First-principles data

1. rhombohedral In$_{2}$SeS in R3m: r2SCAN+rVV10 shear modulus G 16 GPa, Young's modulus 41 GPa
2. monoclinic Cu$_{3}$TiO$_{4}$ in P2/m: r2SCAN+U magnetization M 0.0 Bohr magnetons per atom
3. rhombohedral TiAs$_{2}$Se$_{2}$ in R-3m, spin-orbit: if heavy: r²SCAN logarithmic average phonon frequency ω$_{log}$ in r2SCAN, including any spin-orbit correction 15.7 meV, λ$_{ep}$⟨(ħω)²⟩ in r²SCAN, including any correction for spin–orbit coupling 96 meV²
4. orthorhombic Sc$_{3}$GeSe$_{2}$ in Immm: r²SCAN magnetization M 0.0 Bohr magnetons per atom
5. tetragonal ZrTiRu$_{4}$Ge$_{2}$ in P4/mmm: HSE enthalpy of formation -0.9 eV atom⁻¹
6. SnYNaS4 in P2/c: HSEsol clamped-ion dielectric permittivity ε(∞) 4.90, frequency of the lowest Γ-point optical mode 66 cm^-1, maximum zone-center phonon frequency with LO-TO splitting 346 cm^-1
7. hexagonal Zn$_{2}$Mo$_{3}$O$_{8}$ in P6$_{3}$mc, temperature: 300, mass of: Zn, mass: 24.3: Boltzmann equation in r2SCAN+U, with Zn's mass set to 24.3 coherence fraction κ$_{C}$/κ$_{L}$ at room temperature (r2SCAN+U, BTE, one element's mass changed) 3.00 %, relative contribution of four-phonon processes to the scattering of heat-carrying modes at room temperature, from the r²SCAN+U Boltzmann transport equation with the atomic mass of one element modified 3.0 %, phonon mean free path at 50% cumulative lattice thermal conductivity at room temperature (BTE, r2SCAN+U, one element's mass changed) 59.1 nm, a-axis lattice thermal conductivity at room temperature (BTE, r2SCAN+U, atomic mass of one element modified) 14.53 W/mK, r2SCAN+U phonon thermal conductivity in the b direction at room temperature from the Boltzmann transport equation with one element's atomic mass changed 14.53 W/mK, r²SCAN+U Boltzmann transport lattice thermal conductivity κ$_{lat}$ along c at room temperature with one element assigned a different mass 7.54 W/mK
8. double perovskite Ba$_{2}$MgWO$_{6}$: r²SCAN atomic volume 13 Å^3/atom [expt.: volume 13.35 Å³/atom (diffraction)]
9. rhombohedral LiBa$_{3}$CeMgCd$_{4}$As$_{7}$ in R3m, temperature: 300: Boltzmann equation in the hybrid HSE06 HSE06 lattice thermal conductivity κ$_{lat}$ at room temperature, averaged over x, y and z 2.48 W/mK, phonon thermal conductivity κ$_{ph}$ in the direction where it is lowest, from the Boltzmann equation with HSE06 at room temperature 1.59 W/mK, anisotropy factor κ$_{lat}$(max)/κ$_{lat}$(min) at room temperature from the BTE with the HSE06 hybrid functional 1.83, mean frequency-normalised phonon linewidth at room temperature from HSE06 Boltzmann transport 2.10 %, relative weight of the Wigner coherence term in κ$_{lat}$ at room temperature (BTE with the HSE06 hybrid functional) 6.53 %
10. cubic CuGaAl in F-43m: r²SCAN spectral bandwidth of optical hyperbolicity 0.00 eV, chroma 24, L* value 71, a* (redness/greenness) 6, b* -24, smallest eigenvalue of the plasma frequency tensor 8.42 eV
11. orthorhombic Be$_{5}$Si$_{2}$N$_{6}$ in C222: HSE magnetization M 0.0 Bohr magnetons per atom
12. orthorhombic BaNi$_{2}$P$_{8}$(112) in Imm2, non-spin-polarized: r²SCAN surface formation energy 0.4 J/m²
13. HfTa6Mo5 in P4/mmm: r²SCAN ρ$_{ph}$(300 K) along the best-conducting direction (r2SCAN) 15.05 μΩ cm, resistivity anisotropy ρ$_{max}$/ρ$_{min}$ (r2SCAN) 3.07, phonon contribution to the resistivity at 77 K (Ziman formula, r2SCAN meta-GGA) 3.31 μΩ cm, r2SCAN phonon-limited TCR at room temperature 0.356 % per K, Drude relaxation time at room temperature (r2SCAN) 7.9 fs, Drude plasma frequency calculated with r2SCAN 5.65 eV
14. rhombohedral YBiAl$_{2}$O$_{6}$(10-11) in R3: r²SCAN surface formation energy 1.4 J/m²
15. hexagonal BaPb$_{2}$F$_{6}$ in P-62m: r2SCAN+rVV10 enthalpy of formation -3.1 eV atom⁻¹
16. orthorhombic TiVSi$_{4}$ in F222: GGA-PBEsol incompressibility 169 GPa